Computed values

formula  symmetry  case  method  remark  theoretical VBM–CBM gap [eV]  measured
AgMnInTe3  Cm  -  DFT-r2SCAN  -  0.89  -
Ga3Na3Te2O12 garnet  -  -  r2SCANh  -  3.88  -
SnHfBa2O6  Fm-3m  -  DFT-HSE06  -  5.83  -
RhNiScSi3  I4/mmm  -  DFT-r2SCAN  -  0.00  -
GaBe2CuS4  I-42m  -  DFT-HSE06  -  3.40  -
Be2MgP2  P-3m1  -  DFT-HSE06  -  1.28  -
AgSmO2  R-3m  -  TASK  4f levels left out  3.74  -
SiTe2 (silicon ditelluride)  I-42d  -  HSE06+D3  -  1.24  -
Sr2VCl6  P21/c  -  r2SCAN+U  -  3.33  -
SnLaSbO6  P312  -  an optimally tuned hybrid with spin-orbit coupling  -  5.90  -
ABW-type AlRbSiO4  -  -  DFT-HSE06  -  6.36  -
Y2SrS4  Pnma  -  DFT-r2SCAN  -  2.25  band gap = 3.1 eV (orthorhombic)
zabuyelite (lithium carbonate)  C2/c  -  DFT-HSE06  -  7.11  optical gap = 7.5 eV (roughly, between 7.1 and 7.6 eV by the onset's assumed shape, at 295 K, by reflection electron energy loss spectroscopy)
Y3Ga5O12 (yttrium gallium garnet)  Ia-3d  start: HSE06  G0W0 from HSE06 with spin-orbit coupling  -  6.49  optical gap = 5.93 eV (8 K, host exciton peak)
BaC4O4 (barium squarate)  I4/mcm  -  DFT-HSE06  -  4.14  -
MoSr5N5  C2/m  -  DFT-HSE06  -  0.60  -